Simulation summary

the learned potential PET-MAD, at its own relaxed structure and not DFT's run on CsAsSe₂ (space group C2/m) finished: volume in a learned potential, at its own relaxed structure = 36.49 Å³ per atom, formation energy in a learned potential, at its own relaxed structures = -0.739 eV per atom, energy above rivals in a learned potential, at its own relaxed structures = 23 meV per atom; vs measured: CsAsSe2 (Pbca): volume 34.04 Å³/atom (diffraction)
r²SCAN run on LiZnIn (space group P-6m2) finished: calculated band gap = 0.00 eV
r²SCAN run on Ca₂WO₅ (space group Pna2₁) finished: density = 5.63 g/cm³, energy above competing phases = 46 meV/atom, cohesive energy = 6.24 eV/atom
r²SCAN run on LiCuSb (space group P4/nmm) finished: calculated band gap = 0.00 eV
r2SCAN+D4 run on Hg₃RhSe₂F₅ (space group Cm) finished: calculated band gap = 1.31 eV
GGA-PBEsol run on C54 TiSi₂ (space group Fddd) finished: density = 4.17 g/cm³, states at Fermi level = 0.37 per eV per atom; vs measured: density 4150 kg/m³ (orthorhombic)
r²SCAN run on chalcopyrite AgFeSe₂ (space group I4̄2d) finished: density-of-states mass of the electrons = 1.63 mₑ, electron mass in the lightest direction = 1.19 mₑ, electron mass in the heaviest direction = 1.98 mₑ, electrons' distance to the next band at their edge = 0.18 eV, density-of-states mass of the holes = 1.23 mₑ, hole mass in the lightest direction = 0.74 mₑ
r²SCAN run on Cs₂TlH₂ (space group R3̄m) finished: density = 4.37 g/cm³, energy above competing phases = 19 meV/atom, cohesive energy = 1.82 eV/atom, states at Fermi level = 0.04 per eV per atom
r²SCAN run on KHgSb (space group P4/nmm) finished: formation energy = -0.38 eV per atom
GGA-PBEsol run on Li₃Sn (space group Fm3̄m), wavelength: 800, thickness: 10 finished: redness a* = 24, yellowness b* = -44, chroma C* = 50, share of sunlight that a flat surface absorbs = 35 %, transmittance of daylight through a film 10 nm thick = 86 %, width of the hyperbolic range of photon energy = 0.00 eV
r2SCAN+rVV10 run on Li₂PtSe₂ (space group Cmc2₁) finished: volume = 18.7 Å³ per atom
the Bethe-Salpeter equation (on r2SCAN's bands) run on P₄O₇S (space group Cm), gap: G0W0 finished: binding energy of the lowest singlet exciton by the Bethe-Salpeter equation = 1.767 eV, height of the first bright exciton above the lowest singlet = 0.000 meV, separation of the lowest singlet from the first that isn't dark = 0.000 meV, total oscillator strength of the first bright exciton = 0.12 per nm³, best-polarised oscillator strength of the first bright exciton = 0.4 per nm³, height of the lowest singlet exciton above the lowest triplet = 1064.8 meV
r2SCAN+rVV10 run on Tl₂Cd₂TeO₆ (space group C2/m) finished: volume = 16.3 Å³ per atom
r²SCAN run on SrTiN2 (space group P4/nmm) finished: density = 4.68 g/cm³, energy above competing phases = -134 meV/atom, cohesive energy = 5.62 eV/atom
r²SCAN run on LiCa₂Mg₃ (space group P6₃/mmc) finished: calculated band gap = 0.00 eV
G0W0 from r2SCAN (with r2SCAN's spin-orbit coupling added) run on Cs₂BiH (space group Pnma) finished: calculated least direct gap by G0W0 with spin-orbit coupling = 1.78 eV, calculated excess of the least direct gap over the band gap by G0W0 with spin-orbit coupling = 0.00 eV